We ran GLLB-SC on monoclinic Al7As6Ga2P3 (Cm, #8) (remark: doubtful) and found that its mean electron mass is 0.34 electron masses.
When moganite (O2Si) (uniaxial strain ∥ [001]: +2%, transverse dimensions constant) is calculated with mBJ (remark: doubtful), the hole mass (harmonic mean over directions) is 4.149 m_e.
When tetragonal FOY is calculated with r²SCAN, the lattice constant a is 3.834 Å, the lattice constant c is 5.450 Å, the density is 5.137 g/cm³, the mean distance to the nearest neighbour is 2.318 Å and the shortest distance from Y to another atom is 2.236 Å. Measurements on it find a = 3.91, c = 5.43 Å (γ, tetragonal PbFCl type). Measurements on FOY (phase not stated) find a density of 5.18 g/cm³.
When trigonal Ge2Si3Sn (P3m1, #156) (-1% [1-100] uniaxial strain) is calculated with PBE, the lattice constant a is 4.031 Å, the lattice constant c is 10.03 Å, the density is 4.070 g/cm³, the mean distance to the nearest neighbour is 2.447 Å, the shortest distance from Ge to its first shell of neighbours is 2.402 Å and the longest distance from Ge to its first shell of neighbours is 2.572 Å.
When monoclinic O8RbV4 (Cm, #8) is calculated with PBE+U, the calculated gap between filled and empty bands at the mesh's k-points, which can be wider than the band gap (0 if under 0.1 eV) is 0.97 eV.
When orthorhombic ordered Hf0.375Ti0.625N (Pmmm, #47) is calculated with PBEsol, the density of states within about 0.4 eV of the Fermi level is 0.419 states/eV per atom.
We ran HSE06 on rhombohedral BiSbSe2Te (R3m, #160) ((0001) plane strained biaxially by +1.5%) and found that its calculated band gap is 0.65 eV. In experiments on unstrained BiSbSe2Te (tetradymite solid solution, R-3m), the band gap is 0.3 eV (77 K, scanning tunneling spectroscopy).
We ran PBE on monoclinic O8ScTa2Y (P2, #3) (remark: doubtful) and found that its hole mass (harmonic mean over directions) is 2.846 m_e.
We ran PBE+U on orthorhombic As2CrMn2O9 (Iba2, #45) and found that its energy of formation is -1.83 eV per atom.
When orthorhombic Al2BaHfO6 (Imm2, #44) is calculated with MACE-MPA-0 (machine-learned potential), the volume is 11.3 Å³ per atom.
We ran PBE on tetragonal InLu3N4 (I4/mmm, #139) (remark: doubtful: it includes the strain energy of another functional's geometry) and found that its energy of formation is -1.46 eV per atom.
We ran PBE on rhombohedral B2NP (R3m, #160) ((0001) plane strained biaxially by -0.75%) and found that its energy relative to the unstrained cell is 1.697 meV/atom and its mean in-plane stress, positive in tension is -3.930 GPa.
We ran HSE06 on trigonal BiGeSb3Te7 (P3m1, #156) (remark: doubtful: the step to a band edge, which was taken from another method's bands, may not hold here) and found that its calculated band gap is 0.39 eV.
When tetragonal Cl2Cu2O4Zn3 (I4/mmm, #139) is calculated with rev-vdW-DF2, the volume is 12.2 Å³ per atom.
We ran PBE on rhombohedral BiLi2NbO6 (R3, #146) (R3 atomic arrangement with 23% mixed pairs) and found that its volume is 12.4 Å³ per atom.
When gamma′-NNi4 is calculated with revPBE, the density of states within about 0.2 eV of the Fermi level is 1.621 states/eV per atom, the spin polarisation near the Fermi level is -63.01 % and the largest spin moment on one atom is 0.728 μB.
When trigonal BGa2InN4 (P3m1, #156) is calculated with PET-MAD-S 1.6 (machine-learned potential), the volume is 11.0 Å³ per atom.
When hexagonal ReS2Se2Ti (P-6m2, #187) is calculated with LAK, the net moment is 0.17 μB per atom.
When cubic Al2NiRu (Fm-3m, #225) is calculated with MACE-MPA-0 (machine-learned potential) (remark: without LO-TO splitting), the top optical phonon is 332 cm⁻¹.
When Fe2CoMn (R-3m) is calculated with PBEsol (remark: doubtful), the Drude plasma energy (along c) is 4.996 eV, the resistivity times mean free path, ρλ (mean over directions) is 4.594 10⁻¹⁶ Ω m², the resistivity times mean free path, ρλ (in the basal plane) is 3.827 10⁻¹⁶ Ω m² and the resistivity times mean free path, ρλ (along c) is 7.668 10⁻¹⁶ Ω m².
We ran LDA on tetragonal PdSe (P4_2/m, #84) (remark: doubtful) and found that its density of states within about 0.4 eV of the Fermi level is 0.250 states/eV per atom.
We ran r²SCAN on cubic K3Sr (Pm-3m, #221) and found that its density of states within about 0.2 eV of the Fermi level is 1.004 states/eV per atom and its mean Fermi velocity is 5.753 10⁵ m/s.
When monoclinic Cd2MgSe3 (P2_1, #4) (+1% [010] uniaxial strain) is calculated with mBJ, the mean electron mass is 0.22 electron masses.
We ran vdW-DF-cx on rhombohedral HfLa2O6Pb (R-3, #148) (at 4 GPa) and found that its hole mass (harmonic mean over directions) is 0.864 m_e.
When hexagonal ReSnTe4 (P-6m2, #187) is calculated with rev-vdW-DF2, the energy of formation is 0.14 eV per atom.
We ran PET-OMAD-S (machine-learned potential) on monoclinic As2Ta (C2/m, #12) and found that its volume is 17.7 Å³ per atom.
When monoclinic BiCrO5Ti (C2/m, #12) is calculated with PBE+U, the net moment is 0.00 μB per atom.
We ran PBEsol on rhombohedral PtRh (R-3m, #166) (applied [0001]–[11-20] shear of +3.38%) and found that its mean distance to the nearest neighbour is 2.682 Å, its shortest distance from Rh to its first shell of neighbours is 2.682 Å and its longest distance from Rh to its first shell of neighbours is 2.757 Å.
When Ni3In2S2 (R-3m) (+3% uniaxial strain along [0001]) is calculated with r²SCAN, the calculated band gap is 0.00 eV.
When tetragonal ordered Rb0.6Na0.4Br (I4/mmm, #139) ((001) plane strained biaxially by +1.5%) is calculated with PET-MAD-S 1.6+D3(BJ) (machine-learned potential), the volume is 35.9 Å³ per atom.
When weberite-type O7TaY3 (C222_1, #20) ((001) plane strained biaxially by +3%) is calculated with revTPSS, the hole mass (harmonic mean over directions) is 1.808 m_e.
When tetragonal AlN2Ti (P4/mmm, #123) is calculated with r²SCAN, the lowest optical phonon at the zone centre (negative if imaginary) is 285.9 cm⁻¹.